Computed values

According to DFT-PBEsol, Pd6Ge2S [P-62m] (remark: without LO-TO splitting) has a highest optical phonon frequency at Γ of 235 cm⁻¹.

At the DFT-PBEsol level, the (100) surface of tetragonal CrB [I41/amd] (5.8 Å film) shows an average DOS within approximately ±0.2 eV of the Fermi level of 0.745 states/eV per atom, a spin polarisation near the Fermi level of 9.02 % and a largest atomic spin magnetic moment of 1.351 Bohr magnetons.

According to LAK, orthorhombic TaNi<sub>2</sub>Si<sub>2</sub> [Fmmm] has an average DOS within approximately ±0.4 eV of the Fermi level of 0.477 states/eV per atom.

According to DFT-r2SCAN, tetragonal FeB [I4<sub>1</sub>/amd] has an average volume per atom of 8.2 Å³/atom. In experiments on FeB (Pnma), the volume is 8.23 Å³/atom (300 K, diffraction).

At the rev-vdW-DF2 level, a (110) slab of SrCaAuAg (thickness: approx. 8 Å) shows a computed band gap E<sub>g</sub> of 0.00 eV.

According to DFT-PBEsol, rhombohedral Fe<sub>2</sub>O<sub>3</sub>(10-11) surface [R-3c] (t<sub>film</sub> = 5.8 Å) has a WF of 5.24 eV. Experimentally, Fe2O3 (γ, spinel type, Fd-3m) has a work function of 3.9 eV.

At the DFT-PBEsol level, AlIn [Pmma] shows an average DOS within approximately ±0.4 eV of the Fermi level of 0.445 states/eV per atom and an enthalpy of mixing ΔH<sub>mix</sub> with respect to pure P63/mmc aluminum and P63/mmc indium of 149.3 meV/atom.

At the vdW-DF2 level, an atomically thin sheet of monoclinic ZrSnSe<sub>4</sub> [P2/c] (1 ML) shows an EA of 6.03 eV.

At the rVV10 level, SnZnS2 [P63mc] shows a computed largest spacing between adjacent energy levels near the Fermi level of 0.484 eV and a computed E<sub>gap</sub> (HOMO-LUMO) of 0.484 eV.

According to GW (G0W0 from r2SCAN), As substituting for Sb (site 1 of 3) in Al2PSb [Cm] (16.7% As) has a computed largest spacing between adjacent energy levels near the Fermi level of 1.569 eV and a computed E<sub>gap</sub> (HOMO-LUMO) of 1.569 eV.

At the DFT-r2SCAN level, a (110) slab of TaPd<sub>2</sub>Zn (thickness: approx. 8 Å) shows a WF of 4.51 eV.

According to HISS, tetragonal Ir<sub>3</sub>Ni(110) surface [P4/mmm] (t<sub>film</sub> = 7.6 Å) has a WF of 5.59 eV.

According to DFT-HSE06, a (110) slab of GdCrO<sub>4</sub> (thickness ≈ 10 Å, S substituted for the outermost O) (remark: doubtful) has a WF of 5.77 eV.

At the DFT-r2SCAN level, monoclinic RuNi<sub>3</sub>SiGe [Pm] shows an average volume per atom of 11.9 Å³/atom.

According to DFT-r2SCAN, a C dopant on a N site (site 1 of 8) in rhombohedral ordered In<sub>0.25</sub>Ga<sub>0.375</sub>Al<sub>0.375</sub>N [R3m] (doped with 3.12% carbon) has an a of 3.013 Å, a unit-cell parameter c of 59.76 Å, a mean dopant–neighbour distance over the 6 closest atoms of 2.132 Å and a lattice volume change on a per-atom basis of 0.402 %.

According to DFT-HSE06, W substituting for Ag in Ag2CdGeS4 [Pmn21] (1 in 8) (remark: doubtful: it includes the strain energy of another functional's geometry) has a substitution energy E<sub>sub</sub> of 3.62 eV.

According to DFT-PBEsol, the (110) surface of Cr4Al [I4/m] (13.6 Å film) has a WF of 3.97 eV.

At the DFT-r2SCAN level, a neutral Ga vacancy in V5Ga2Si [Fmmm] (32-atom cell, from the pure elements) shows an energy of formation of 2.03 eV.

At the r2SCAN+D4 level, monoclinic CaMg<sub>2</sub>Zn<sub>9</sub>(100) surface [C2/m] (t<sub>film</sub> = 4.2 Å) shows a γ<sub>surf</sub> of 1.13 J m-2.

According to DFT-PBEsol, a (10-10) film of Zr3Mn3Ge2Si (about 11 Å thick (on the ordered crystal's own axes), with Ga for the outermost Ge) has an average nearest-neighbor distance of 2.544 Å, a thickness t measured between outermost atomic centres of 9.979 Å and a distance from a substituted site to the nearest host atom in the film of 2.702 Å.

At the r2SCAN+SOC level, orthorhombic Au<sub>3</sub>AgSn<sub>2</sub>(010) surface [Cmcm] (t<sub>film</sub> = 7.6 Å) (remark: doubtful: it includes the strain energy of another functional's geometry) shows a γ<sub>surf</sub> of 0.73 J m-2.

At the DFT-PBEsol level, a neutral O-site vacancy (next to 3 Rh and 1 Zn) in rhombohedral MgRh<sub>3</sub>Zn<sub>2</sub>O<sub>8</sub> [R-3m] (28-atom cell, chemical potentials of the pure elements) shows an energy of formation of 3.00 eV.

At the GFN1-xTB (tight binding) level, a neutral C-on-Si antisite (next to 3 C) in Si3C [P-3m1] (32-atom cell) shows an average DOS within approximately ±0.4 eV of the Fermi level of 0.229 states/eV per atom.

At the DFT-r2SCAN level, a neutral As-on-S antisite (next to 1 S) in a sheet of AsS2 (30-atom cell) shows a computed largest spacing between adjacent energy levels near the Fermi level of 1.522 eV and a computed E<sub>gap</sub> (HOMO-LUMO) of 0.000 eV.